Task: estimate the DD-r²SCANH result for C20H14F4O4 [#2].
Answer: computed smallest direct gap 5.044 eV

Q: What does PBEsol give for ScIrFeB2 [I-4m2]?
A: The density of states within about 0.2 eV of the Fermi level is 0.751 states/eV per atom, the spin polarisation near the Fermi level is -35.78 %, the shear modulus (Hill average) is 99.71 GPa, the Young's modulus (Hill average) is 259.8 GPa, the elastic constant C11 is 334.3 GPa and the elastic constant C12 is 168.9 GPa.

Q: What does PBEsol give for ordered Mo0.5W0.5Ir2Cd [#123]?
A: The volume is 15.5 Å³/atom.

Task: estimate the PBEsol+DMFT result for Ag3CrTe4 [#215] (on the lattice of CrAg3Se4).
Answer: largest lasting moment of a d shell in the paramagnet 2.079 μB and largest instantaneous moment of a d shell 2.866 μB

Q: What does r2SCAN give for FePtAl2 [P4/mmm]?
A: The volume is 12.8 Å³/atom.

Task: estimate the LDA result for Ni3Mn2Ge [#194].
Answer: density of states within about 0.4 eV of the Fermi level 0.815 states/eV per atom, spin polarisation near the Fermi level -31.31 % and largest spin moment on one atom 3.442 μB

Q: What does rev-vdW-DF2 give for Ti2HfN3 [#11] (remark: doubtful: it includes the strain energy of another functional's geometry)?
A: The energy of formation is -1.93 eV/atom.

Q: What does PET-MAD-S 1.6 (machine-learned potential) give for WPd [P4/nmm]?
A: The elastic constant C44 is 80.35 GPa and the Poisson's ratio (Hill average) is 0.365.

In experiments on unstrained PbS (Fm-3m), the band gap is 0.41 eV (powder, diffuse reflectance).
Q: What does HSE06 give for PbS (lead sulphide) [#186] (-2% biaxial strain in the (0001) plane)?
A: The computed band gap is 0.94 eV.

Task: estimate the r2SCAN result for AlGa6N2P5 [#8].
Answer: lattice constant a 12.10 Å, lattice constant b 3.684 Å, lattice constant c 10.93 Å, density 4.300 g/cm³, mean distance to the nearest neighbour 2.169 Å and β of the conventional cell 95.08 °

In experiments on NiS2 (Pa-3), the volume is 15.33 Å³/atom (diffraction).
Task: estimate the LDA result for NiS2 (nickel disulphide) [#164] (remark: doubtful: it relaxed to a cell whose proportions differ from the given one's by over 8%).
Answer: volume 14.0 Å³/atom

Task: estimate the G0W0+BSE result for ZrLiCsF6 [#149] (+3% biaxial strain in the (0001) plane).
Answer: binding energy of the lowest direct exciton 3.772 eV, energy of the lowest bright exciton 7.920 eV and refractive index at 589 nm with excitons 1.446